First-principles data

When AgCuNiSn (Pmm2) (+1.5% uniaxial strain along [001]) is calculated with PET-OMat-S (machine-learned potential), the average volume per atom is 15.6 A^3/atom.
When NbAs (I41md) (-3% biaxial strain in the (100) plane) is calculated with PET-OMat-S (machine-learned potential), the average volume per atom is 17.3 A^3/atom. As measured, unstrained NbAs (I41md) has a volume of 17.39 Å³/atom (diffraction).
We ran DFT-PBE on cubic TaP (tantalum phosphide) (Fm-3m) and found that its average volume per atom is 16.3 A^3/atom.
When orthorhombic TiSi (titanium monosilicide) (Cmmm) (under 7.5 GPa) is calculated with DFT-PBEsol, the average volume per atom is 13.4 A^3/atom.
When rhombohedral Ga5InP6 (R3) is calculated with SevenNet-0 (machine-learned potential), the average volume per atom is 21.7 A^3/atom.
We ran DFT-PBE on orthorhombic GaInSeTe (Fmmm) ((001) biaxial strain, ε = +1.5%) and found that its average volume per atom is 29.8 A^3/atom.
When spinel CuRh2Se4 (under 5 GPa) is calculated with DFT-PBEsol, the average volume per atom is 18.3 A^3/atom.
We ran rev-vdW-DF2 on rhombohedral GaScSe2Te (R3m) and found that its average volume per atom is 25.2 A^3/atom.
We ran DFT-PBEsol on orthorhombic Hg3MgTe5Zn (Imm2) ((100) biaxial strain, ε = -0.75%) and found that its average volume per atom is 32.7 A^3/atom.
We ran bond-order (force field) on Cd2SeTe (P3m1) (+3% biaxial strain in the (0001) plane) and found that its average volume per atom is 31.8 A^3/atom.
We ran DFT-PBEsol on YSc2Ga2N5 (R3m) and found that its average volume per atom is 11.1 A^3/atom.
We ran PET-OMat-S (machine-learned potential) on TiMoN2 (P-6) (+1.6% biaxial strain in the (0001) plane) and found that its average volume per atom is 10.9 A^3/atom.
We ran optB88-vdW on B2 AlIr (Pm-3m) and found that its average volume per atom is 13.9 A^3/atom.
When hexagonal MoSSe (P-6m2) is calculated with DFT (LDA), the average volume per atom is 18.4 A^3/atom.
When hexagonal Ga2Y (P6/mmm) is calculated with SevenNet-0 (machine-learned potential), the average volume per atom is 21.2 A^3/atom. When it is measured, the volume is 21.05 Å³/atom (diffraction).
When cubic rubidium hexafluorosilicate (ε_[001] = +0.5%, uniaxial) is calculated with DFT-PBE, the average volume per atom is 17.9 A^3/atom.